DFT results

CsKBi2O5 (space group P1) / PBEsol (remark: doubtful) / theoretical band gap 1.4 eV
BaRhO6I (space group P312) / MACE-MPA-0+D3(BJ) (machine-learned potential) / shear modulus (Hill average) 34.18 GPa / Young's modulus (Hill average) 90.09 GPa / elastic constant C11 145.6 GPa / elastic constant C12 68.52 GPa / elastic constant C13 48.75 GPa / elastic constant C33 125.1 GPa
intermetallic Au2Ag2Al (space group I4/mmm, tetragonal), in the unit cell of Pd2Ag2Al / LDA (VWN) / density of states within about 0.2 eV of the Fermi level 0.261 states/eV per atom
intermetallic Hg2Pd3 (space group C2/m, monoclinic), in the unit cell of Hg2Ag3 / BEEF-vdW / density of states within about 0.2 eV of the Fermi level 0.489 states/eV per atom
Cs2VF4 (space group I4/mmm) / HSE06 / largest spin moment on one atom 2.440 μB
monoclinic Ga2O3, -1% biaxial strain parallel to (001) / r2SCAN+D3(BJ)-ATM / mean electronic relative permittivity 3.761 / long-wavelength refractive index (mean over directions) 1.939 [experiment: unstrained Ga2O3 (C2/m): electronic permittivity 3.61; unstrained Ga2O3 (β, C2/m): refractive index 1.95 (at 800 nm, approximate, anisotropy very small)]
Sr2Sc3InO8 (strontium scandium indium oxide) (space group Cm, monoclinic), +2.25% biaxial strain parallel to (100) / B3LYP / lowest optical phonon at the zone centre (negative if imaginary) 59.81 cm⁻¹
Zn2TaN3 (zinc tantalum nitride) (space group Cmc21, orthorhombic) / rev-vdW-DF2 / volume 13 Å³ per atom
intermetallic HfNbZn2 (space group Fm-3m, cubic) / LDA (remark: without LO-TO splitting) / highest zone-center phonon frequency 198 cm⁻¹
A15 IrTi3 (space group Pm-3n, cubic) / r2SCAN+D3(BJ)-ATM / volume 15 Å³ per atom [experiment: volume 15.71 Å³/atom (diffraction)]
fluorite-type CoSi2 / HSEsol / theoretical band gap 0.0 eV
Cs2LiLuCl6 (space group Fm-3m) / PBEsol / theoretical smallest direct gap 5.173 eV
As3Sc6Se2Te (space group C2/m, monoclinic) / PBEsol / volume 21 Å³ per atom
ZrRuI6 (zirconium ruthenium iodide) (space group P31m, trigonal) / vdW-DF2 / volume 38 Å³ per atom
InAlP2 (space group R3m), +3% biaxial strain in the (11-20) plane / GFN1-xTB (tight binding) / energy relative to the unstrained cell 16.22 meV/atom / mean in-plane stress, positive in tension 3.574 GPa
intermetallic HfIn2Sn (space group I-4m2, tetragonal) / HSE06 (remark: without LO-TO splitting) / highest zone-center phonon frequency 149 cm⁻¹